First-principles data

At the GGA-PBE level, Ni2CN (P4/mmm) (on the lattice of V2CN) shows a density of states N(E) averaged over approximately E_F ± 0.2 eV of 0.813 states/eV per atom, an average band velocity magnitude at E_F of 3.332 10⁵ m/s and a maximum site-projected spin moment of 0.000 Bohr magnetons.

According to PW91, Rb2SrPbBr6 (P21/c) (remark: doubtful: it includes the strain energy of another functional's geometry) has an E_form of -1.77 eV per atom.

At the PET-OMat-S (machine-learned potential) level, monoclinic Ni₄SiGe₃ (P2₁/m) shows a modulus of rigidity (Hill average) of 52.57 GPa and a modulus of elasticity (Hill average) of 140.1 GPa.

At the Buckingham (force field) level, TiO2 (P3121) (+2% biaxial strain in the (0001) plane) shows a V/N of 21.6 Å³ per atom. In the lab, unstrained TiO2 (P42/mnm) shows a volume of 10.39 Å³/atom (diffraction).

According to r²SCAN, orthorhombic BaPbPBr (Pmm2) (remark: without LO-TO splitting) has a highest optical phonon frequency at Γ of 269 cm-1.

At the HSE level, VO₂(B) (C2/m) ((100) in-plane biaxial strain of +1%) shows a maximum site-projected spin moment of 0.826 Bohr magnetons.

At the GGA-PBE level, tetragonal InGa (I4̄m2) shows a V/N of 24.0 Å³ per atom.

According to GGA-PBE, W3MoO12 (Amm2) has a V/N of 14.4 Å³ per atom.

At the r²SCAN+D3(BJ)-ATM+SOC level, rhombohedral Li₂ZrTeO₆ (R3) ((0001) in-plane biaxial strain of -0.8%) (remark: doubtful) shows a directionally averaged hole effective mass (harmonic mean) of 2.645 mₑ.

At the MACE-MPA-0 (machine-learned potential) level, monoclinic Mn₂Fe₃ (C2/m) shows a modulus of rigidity (Hill average) of 78.34 GPa, a modulus of elasticity (Hill average) of 187.4 GPa, a Poisson's ratio ν_H in the Hill approximation of 0.196, an isotropic aggregate V_P of 4.981 km/s, an isotropic aggregate V_S of 3.063 km/s and a Debye temperature (elastic) of 452.0 K.

At the DFT-LDA level, cubic Cd₃ZnS₄ (P4̄3m) (at 4.5 gigapascals) (remark: without LO-TO splitting) shows a highest optical phonon frequency at Γ of 336 cm-1.

According to GGA-PBEsol, hexagonal Co₂Si (P6̄2m) has a V/N of 10.9 Å³ per atom. In experiments on Co2Si (Pnma), the volume is 10.89 Å³/atom (diffraction).

At the GGA-PBE level, PdNiGe2 (Pmn21) (+3% uniaxial strain along [010]) shows a longest Ni bond length in the first coordination shell of 3.077 Å.

According to PBE0@PBE, orthorhombic SrZrO₃ (Cmcm) has a calculated bandgap energy of 6.12 eV.

At the DFT-LDA level, monoclinic Cr3Se4 (C2/m) (-1% uniaxial strain along [010]) shows a net magnetization of 1.34 μB/atom.

According to DFT-LDA, monoclinic TaNb₅ (P2/m) has a density of states N(E) averaged over approximately E_F ± 0.2 eV of 1.407 states/eV per atom.

According to HSE06@PBE, Na2CO3 (C2/m) (+3.6% biaxial strain in the (100) plane) has a calculated bandgap energy of 5.43 eV.

According to SCC-DFTB (tight binding), C (Ia-3) (-2.4% biaxial strain in the (110) plane) has a directionally averaged hole effective mass (harmonic mean) of 0.631 mₑ. As measured, C (diamond, Fd-3m) has a hole mass of 1.1 m_e (single crystal, 1e+16 carriers per cm³, 300 K, type IIb, p-type, optical).

According to GGA-PBEsol, hexagonal Na₂Be₃S₄ (P6̄m2) (biaxially strained by +2.4% in the (0001) plane, cell otherwise fixed) has a total energy per atom referenced to zero strain of 10.41 meV atom⁻¹ and a half-trace of the in-plane stress tensor (compression negative) of 3.476 GPa.

According to GGA-PBEsol, trigonal GaAlN₂ (P3m1) (P3m1 ordering, 38% unlike pairs) has an E_form of -1.07 eV per atom.

At the vdW-DF-cx level, trigonal Ga₂InN₃ (P3m1) shows a V/N of 13.1 Å³ per atom.

At the vdW-DF2 level, monoclinic TiTa₃O₈ (P2/m) shows a net magnetization of 0.06 μB/atom.

According to GGA-PBEsol, cubic SrTiO₃ (Pm3̄m) has a softest optical mode frequency at q = 0 (negative if unstable) of -74.60 cm-1, an ε_∞ (isotropic average) of 6.308, a zero-frequency electronic refractive index (directional average) of 2.511 and a birefringence (n_e − n_o) of 0.000. When it is measured, the electronic permittivity is 6.2 (from n squared) and the refractive index is 2.409 (single crystal, at 589 nm, Verneuil boule). When SrTiO3 (phase not stated) is measured, the size of the birefringence is 0.0024 (single crystal, fully 18O-substituted, approximate low-temperature maximum, under 1.40 kV/cm along [110], rotating analyzer).

According to PET-OMat-S (machine-learned potential), tetragonal InSc₅Al₂N₈ (I4̄m2) (remark: without LO-TO splitting) has a highest optical phonon frequency at Γ of 620 cm-1.

According to DFT-LDA, TaVSi4 (P2) (+2% biaxial strain in the (001) plane) (remark: doubtful) has a total energy per atom referenced to zero strain of 15.18 meV atom⁻¹.

According to GGA-PBE, tetragonal Zr₃GeO₈ (I4̄2m) (uniaxial strain ∥ [110]: +1%) has a V/N of 11.2 Å³ per atom. As measured, unstrained Zr3GeO8 (I-42m) has a volume of 10.91 Å³/atom (diffraction).

At the GGA-PBE level, monoclinic RbAgAu₆S₄ (Cm) (uniaxial strain ∥ [010]: -2%) shows a V/N of 27.6 Å³ per atom.

According to rSCAN, MgZnAl4O8 (F-43m) (+2.25% biaxial strain in the (001) plane) has a calculated E_g (direct) of 4.769 eV.

At the DFT-LDA level, Ge3C (P3m1) (remark: without LO-TO splitting) shows a highest optical phonon frequency at Γ of 680 cm-1.

According to r²SCAN, Be5Sc (P6/mmm) (-1% biaxial strain in the (0001) plane) has a density of states N(E) averaged over approximately E_F ± 0.2 eV of 0.260 states/eV per atom, a total energy per atom referenced to zero strain of 1.881 meV atom⁻¹ and a half-trace of the in-plane stress tensor (compression negative) of -2.753 GPa.

According to PET-MAD-S 1.6 (machine-learned potential), SnP (I4mm) (-1% biaxial strain in the (001) plane) has a total energy per atom referenced to zero strain of 2.789 meV atom⁻¹ and a half-trace of the in-plane stress tensor (compression negative) of -2.041 GPa.

According to GGA-PBE, rhombohedral Li₈VO₆ (R3̄) ((0001) in-plane biaxial strain of -1%) has a maximum site-projected spin moment of 0.965 Bohr magnetons, a total energy per atom referenced to zero strain of 1.418 meV atom⁻¹ and a half-trace of the in-plane stress tensor (compression negative) of -2.341 GPa.